{"formula": "trigonal caesium antimony iodide", "sg": "P-3m1", "xc": "SCAN", "unit-cell parameter a [Å]": 8.484, "lattice parameter c [Å]": 10.456, "measured": "a = 8.42, c = 10.386 Å"}
{"formula": "Heusler Pd2ZrAl", "xc": "r2SCAN meta-GGA", "cohesive energy [eV per atom]": 5.20}
{"formula": "cubic gallium monophosphide", "xc": "r²SCAN+rVV10", "C33 [GPa]": 144, "C44 [GPa]": 73.5, "C66 [GPa]": 73.5, "measured": "C44 = 70.33 GPa (single crystal, 300 K)"}
{"formula": "K3Ta2AsSe11", "sg": "Cc", "xc": "BLYP", "remark": "it relaxed far from the starting structure", "unit-cell parameter a [Å]": 15.817, "lattice constant b [Å]": 14.028, "lattice parameter c [Å]": 10.466, "lattice angle β [deg]": 98.94}